1. Ti4Si3Ge (space group P2/m), neutral Ti vacancy (site 2 of 2), 32-atom cell, from the pure elements: DFT-LDA (remark: doubtful: it includes the strain energy of another functional's geometry) formation energy 2.07 eV
2. Al4Ga2Te3Se3, sheet: DFT (PBE) computed widest gap near the Fermi level 1.659 eV, computed gap between filled and empty levels 1.659 eV
3. Ta2O5 (tantala) (space group #65), (110) surface, 11.0 Å film: DFT (PBE) computed band gap 2.50 eV; vs lab value: bulk Ta2O5 (phase not stated): band gap 4.0 eV (approximate)
4. clausthalite (lead selenide), gallium on the lead site, 1 in 16: r2SCAN meta-GGA (remark: doubtful) net spin moment of the cell 0.406 μB, largest spin moment on one atom 0.099 μB
5. 3R-molybdenum ditelluride (space group #160), isolated sheet, 1 layer: rVV10 computed band gap 1.03 eV; vs lab value: MoTe2 (phase not stated): optical gap 1.1 eV (monolayer, direct gap)
6. PdPb2 (space group I4/mcm): DFT (PBE) volume 24.4 Å³ per atom; vs lab value: volume 22.95 Å³/atom (diffraction)
7. ZrTi2C3 (space group P-3m1), neutral C vacancy (next to 3 Ti and 3 Zr), 24-atom cell, from the pure elements: DFT (PBE) formation energy 0.98 eV
8. As1 In8 Mg4 Sb3 (space group #8): PET-OMat-S (machine-learned potential) formation energy -0.08 eV per atom
9. D023 HfAl3 (space group I4/mmm), (100) surface, 6.0 Å film: DFT (PBE) work function 4.34 eV
10. B4 N1 P3 (space group #215): DFT (PBEsol) volume 10.0 Å³ per atom
11. Pb3 S4 Sn1 (space group #221): r2SCAN meta-GGA volume 26.2 Å³ per atom
12. O4 Si1 Sn1 (space group #4): PBE+D3(BJ) (remark: doubtful) hole mass (harmonic mean over directions) 4.499 m_e
13. Ge1 O8 Si1 Th2 (space group #119): revTPSS energy of mixing from ThGeO4 and ThSiO4 in the I41/amd structure 4.857 meV/atom
14. scotlandite (lead sulfite): r2SCAN meta-GGA volume 14.7 Å³ per atom; vs lab value: volume 14.77 Å³/atom (diffraction)
15. ScZnSi (space group P-6m2), neutral Zn interstitial, 36-atom cell: r2SCAN meta-GGA density of states within about 0.4 eV of the Fermi level 0.398 states/eV per atom
16. Co1 Si1 V1 (100) surface (space group #62), 8.8 Å film: MS2 work function 4.82 eV
17. Cl6 Ge1 Zn1 (space group #5): HSE06@PBE computed band gap 3.84 eV
18. VS (space group Pnma), (100) surface, 5.8 Å film: DFT (PBE) surface energy 0.92 J/m²
19. Br1 Cl1 Cu2 (space group #8): DFT (PBE) formation energy -0.36 eV per atom
20. Hf1 N2 Ti1 (space group #5), neutral hafnium vacancy (site 3 of 3), 36-atom cell: DFT (PBE) density of states within about 0.4 eV of the Fermi level 0.337 states/eV per atom
21. Nb1 Ta7 (space group #229): DFT (PBE) lattice constant a 6.633 Å
22. β-tin silicon, neutral silicon interstitial, 32-atom cell: SCC-DFTB (tight binding) density of states within about 0.4 eV of the Fermi level 0.372 states/eV per atom
23. Co1 Fe1 Ni1 (space group #107): DFT (PBEsol) elastic constant C13 163.8 GPa, elastic constant C33 295.9 GPa, elastic constant C44 120.9 GPa, largest spin moment on one atom 2.494 μB, Poisson's ratio (Hill average) 0.331; vs lab value: Co1 Fe1 Ni1 (alloy, Fm-3m): Poisson's ratio 0.34 (isotropic average from single-crystal sound velocities)
24. Cu2 In1 La1 O4 (space group #12): r2SCAN meta-GGA elastic Debye temperature 290.2 K
25. MgHgS2 (space group R3m): revPBE electron effective mass 0.12 electron masses
26. B2 PdAl (110) surface, 12.9 Å film: DFT (PBE) density of states within about 0.2 eV of the Fermi level 0.346 states/eV per atom
27. As2 Ga2 Hf1 Ti1 (space group #5): MACE-MPA-0 (machine-learned potential) volume 16.7 Å³ per atom
28. Ga4 In1 (100) surface (space group #125), 11.4 Å film: DFT (PBEsol) mean distance to the nearest neighbour 2.684 Å, distance between the film's outermost nuclei 9.703 Å, shortest distance between two atoms 2.636 Å
29. Al4PAs2Sb (space group P3m1): r2SCAN meta-GGA hole mass (harmonic mean over directions) 0.289 m_e
30. InSb (indium antimonide) (space group #59), (010) surface, 6.0 Å film: DFT (PBE) mean distance to the nearest neighbour 3.109 Å, distance between the film's outermost nuclei 3.643 Å, shortest distance between two atoms 3.109 Å
31. Ge1 Ni2 Si1, slab cut parallel to the (100) plane, about 9 Å thick, with Pd for the outermost Ge: DFT (PBEsol) mean distance to the nearest neighbour 2.300 Å, height between the outermost atoms 7.749 Å, distance from a replaced site to the nearest atom of the rest of the film 2.468 Å
32. Ge1 Mo1 Si1 (110) surface (space group #107), 9.2 Å film: PET-OMat-S (machine-learned potential) surface energy 1.68 J/m²